Simulation summary

SrAl2ZrO6 (P-3m1) | MACE-MPA-0 (machine-learned potential) | volume: 12 Å³ per atom
Mn2FePtNi4 (Pmm2) | MACE-MPA-0 (machine-learned potential) | volume: 12 Å³ per atom
Na (Fm-3m) | PW91 | volume: 37 Å³ per atom [experimental value: Na (Im-3m): volume 37.71 Å³/atom (5 K, diffraction)]
tetragonal ordered Ga₀.₈Al₀.₂N (No. 119) | GFN1-xTB (tight binding) | volume: 13 Å³ per atom